Calculated properties

Crystal & Symmetry & Case & Theory & Remark & Result & experiment \\
\hline
Ga1 Se1 & C2/m & two-dimensional structure, 2 monolayers & r²SCAN+D3(BJ) & - & calculated smallest direct gap 2.242 eV & bulk Ga1 Se1 (P-6m2): smallest direct gap 2.13 eV (10 K, quoted from Cingolani 1988) \\
Al1 Ta1 Y1 & P4/nmm & (100) surface plane, slab thickness = 10.1 Å & r2SCAN meta-GGA & - & mean distance to the nearest neighbour 2.836 Å; distance between the film's outermost nuclei 8.394 Å; shortest distance between two atoms 2.718 Å & - \\
Pt1 Rb2 Te2 & C2/m & Bi-on-Pt substitution, 1 of 7 replaced & r2SCAN meta-GGA & - & calculated widest gap near the Fermi level 0.686 eV; calculated gap between filled and empty levels 0.357 eV & - \\
Sc3Pt3CuGe2 & P-62m & (10-10) surface, 5.7 Å film & r2SCAN meta-GGA & - & density of states within about 0.2 eV of the Fermi level 0.681 states/eV per atom & - \\
Co1 Ti3 Zn2 & P4/mmm & - & MACE-MPA-0 (machine-learned potential) & - & bulk modulus 124 GPa & - \\
Ca2MgSe3 & Immm & P substituting for Se (site 2 of 2), 1 in 15 & DFT (PBEsol) & - & substitution energy 2.87 eV & - \\
CsCl-type CoSi & Pm-3m & W-on-Co substitution, 1 of 16 replaced & AM05 & doubtful: it includes the strain energy of another functional's geometry & substitution energy 1.38 eV & - \\
Ge4 Nb2 Si2 Ta1 & P1 & - & DFT (PBEsol) & - & bulk modulus 171 GPa & - \\
Ag1 Al1 Pd7 & Imm2 & - & r2SCAN meta-GGA & - & density of states within about 0.4 eV of the Fermi level 0.828 states/eV per atom; energy of mixing from Pd8Al and Ag8Al in the I4/mmm structure -24.39 meV/atom & - \\
Cd4HgTe5 & I-4m2 & - & HSE06 hybrid DFT & - & calculated widest gap near the Fermi level 1.124 eV; calculated gap between filled and empty levels 1.124 eV & Cd4HgTe5 (alloy, F-43m): band gap 1.05 eV (300 K, optical transmission) \\
Na2HfI6 & R-3 & sheet, 3 layers & mBEEF & - & electron affinity 4.27 eV & - \\
Ir3 Mo1 Ti4 & I4/mmm & (100) surface plane, slab thickness = 8.8 Å & r2SCAN meta-GGA & - & surface energy 2.41 J/m2 & - \\